DFT results

| Formula | Space group | Case | expt. | Theory | Remark | Highest optical phonon frequency at Γ [cm^-1] |
|---|---|---|---|---|---|---|
| Al2GaInP4 | #82 | - | - | GGA-PBEsol | without LO-TO splitting | 444 |
| Zr2HfS2Se4 | #156 | at 6 GPa | - | MACE-MPA-0+D3(BJ) (machine-learned potential) | without LO-TO splitting | 344 |
| Na2Rb4PAs | #187 | in the K4Na2PAs lattice | - | PET-MAD-S 1.6 (machine-learned potential) | without LO-TO splitting | 190 |
| RbKS | P4/nmm | - | - | SevenNet-0+D3(BJ) (machine-learned potential) | without LO-TO splitting | 181 |
| LuCoH6 | R-3m | on the lattice of LaCoH6 | - | GAM | without LO-TO splitting | 1790 |
| GaAl3La4O12 | #2 | - | - | HSE06 hybrid DFT | without LO-TO splitting | 763 |
| InCr2B2 | #65 | [010] axis strained uniaxially by +3% | - | r2SCAN meta-GGA | without LO-TO splitting | 906 |
| In2GaAsSb2 | P3m1 | +1.5% biaxial strain in the (0001) plane, other dimensions held | - | r2SCAN meta-GGA | without LO-TO splitting | 212 |
| Ga2Na2Se3Te | #5 | in the Ag2Ga2Se3Te lattice | - | r2SCAN meta-GGA | without LO-TO splitting | 261 |
| cubic Laves phase Co2Ti | - | +1.8% [001]/[110] shear strain | - | GGA-PBEsol | without LO-TO splitting | 394 |
| IrCuGa4 | P4/mmm | - | - | HSE06 hybrid DFT | without LO-TO splitting | 212 |
| Ag2B2TeS2Se | C2 | +3.6% biaxial strain in the (001) plane, other dimensions held | - | GGA-PBEsol | without LO-TO splitting | 619 |
| BiCdInCl6 | #149 | - | - | PET-OMAD-S (machine-learned potential) | without LO-TO splitting | 238 |
| SnAl2ZnAs4 | #121 | - | - | r2SCAN meta-GGA | without LO-TO splitting | 361 |
| Ga2In2As3Sb | #156 | - | - | GFN1-xTB (tight binding) | without LO-TO splitting | 247 |
| Pd6Ge2Si | P-62m | - | - | GGA-PBEsol | without LO-TO splitting | 366 |
| AgPt7 | #225 | - | - | GGA-PBEsol | without LO-TO splitting | 218 |
| HfS2 | #166 | at 0.5 GPa | HfS2 (P-3m1) at ambient pressure: highest zone-centre phonon 336 cm⁻¹ (single crystal, Raman scattering) | r2SCAN+D3(BJ) | without LO-TO splitting | 342 |
| MgSnO3 | P21/m | -0.8% uniaxial strain along [010] | - | r2SCAN meta-GGA | without LO-TO splitting | 726 |
| IrTiSi | #62 | - | - | r2SCAN meta-GGA | without LO-TO splitting | 459 |
| WBaF6 | #225 | [001] axis strained uniaxially by +1% | - | GGA-PBEsol | without LO-TO splitting | 621 |
| CV2 | #164 | +1.8% [0001]/[1-100] shear strain | - | GGA-PBEsol | without LO-TO splitting | 705 |
| Zn3Hg2CdS6 | #156 | - | - | r2SCAN meta-GGA | without LO-TO splitting | 340 |
| PdIn | #194 | in the InCu lattice | - | GGA-PBEsol | without LO-TO splitting | 360 |
| ordered In0.2Ga0.8P | #119 | - | - | PET-OMat-S+D3(BJ) (machine-learned potential) | without LO-TO splitting | 380 |
| AgPtW | #129 | biaxially strained by -2.4% in the (001) plane | - | r2SCAN meta-GGA | without LO-TO splitting | 224 |
| Ni2AuCu | Cmmm | - | - | HSE06 hybrid DFT | doubtful; without LO-TO splitting | 231 |
| SnPdBa | #194 | - | - | HSE06 hybrid DFT | without LO-TO splitting | 169 |
| hexagonal perovskite NiBaO3 | - | biaxially strained by +1% in the (0001) plane | - | r2SCAN meta-GGA | without LO-TO splitting | 645 |
| BaCaS2 | R-3m | - | - | PET-MAD-S 1.6 (machine-learned potential) | without LO-TO splitting | 253 |
| Al2ScYN4 | #12 | biaxially strained by -1.2% in the (010) plane | - | r2SCAN meta-GGA | without LO-TO splitting | 698 |
| epsilon-SnAg3 | #59 | [010] axis strained uniaxially by +0.75% | - | r2SCAN meta-GGA | without LO-TO splitting | 153 |